Computed values

With DFT-r2SCAN, we obtain for ZrScAg5Hg (Amm2) a volume of 18.9 Å³/atom.
With DFT-PBEsol, we obtain for AlZr2N MAX phase a volume of 16.1 Å³/atom.
Calculations on CaMnSi (P4/nmm) with MACE-MPA-0 (machine-learned potential) (remark: doubtful: it relaxed to a cell whose proportions differ from the given one's by over 8%) yield a volume of 20.8 Å³/atom. As measured, CaMnSi (P4/nmm) has a volume of 20.82 Å³/atom (diffraction).
With revPBE, we obtain for ordered Ba0.5Sr0.5PbO3 (Imm2) a volume of 16.4 Å³/atom.
With PET-OMat-S (machine-learned potential), we obtain for BaS2 (Cmcm) a volume of 33.7 Å³/atom. Experimentally, BaS2 (C2/c) has a volume of 29.04 Å³/atom (diffraction).
With SevenNet-l3i5 (machine-learned potential), we obtain for rutile GeO2 a volume of 9.7 Å³/atom. Experiment gives it a volume of 9.22 Å³/atom (diffraction).
Calculations on Ga3Y (P6_3/mmc) with DFT-PBEsol yield a volume of 18.7 Å³/atom.
With DFT-PBE, we obtain for Cd4ZnMgO6 (P3m1) a volume of 15.3 Å³/atom.
Calculations on SiSn (P-6m2) with DFT-r2SCAN yield a volume of 27.1 Å³/atom.
Calculations on PbSi3C4 (P-43m) with DFT-PBEsol yield a volume of 12.0 Å³/atom.
With PBE+D3(BJ), we obtain for Bi3SbTe6 (Pm) a volume of 33.2 Å³/atom.
With PET-OMat-S (machine-learned potential), we obtain for In2MgSb (Cm) a volume of 27.3 Å³/atom.
Calculations on rocksalt NbC with DFT-PBEsol yield a volume of 11.0 Å³/atom. When it is measured, the volume is 11.16 Å³/atom (diffraction).
Calculations on W6C5 (C2/m) with DFT-r2SCAN yield a volume of 11.0 Å³/atom.
With CHGNet 0.3.0 (machine-learned potential), we obtain for Zr3SiO8 (P2/m) a volume of 11.9 Å³/atom.
Calculations on AlGa2PAs2 (Imm2) with PET-OMat-S (machine-learned potential) yield a volume of 22.7 Å³/atom.
Calculations on SnGe (I-4m2) with DFT-PBEsol yield a volume of 22.5 Å³/atom.
Calculations on Ca2Cl3Br (P-6m2) with DFT-r2SCAN yield a volume of 35.1 Å³/atom.
Calculations on ordered ZnS0.5Se0.5 (P3m1) with DFT-PBEsol yield a volume of 20.8 Å³/atom.
With PET-OMAD-S (machine-learned potential), we obtain for M'-TaYO4 a volume of 12.1 Å³/atom. When it is measured, the volume is 12.22 Å³/atom (diffraction).
With EAM (force field), we obtain for CoPtPd4Ni2 (R3m) a volume of 13.6 Å³/atom.
Calculations on ordered InTe0.5Se0.5 (R3m) with PBE+D4 yield a volume of 32.0 Å³/atom.
With SevenNet-0 (machine-learned potential), we obtain for MoW2Si6 (C2/m) a volume of 13.7 Å³/atom.
With rigid-ion Morse (force field), we obtain for ordered Sn0.5Si0.5O2 (Pmn2_1) a volume of 10.1 Å³/atom.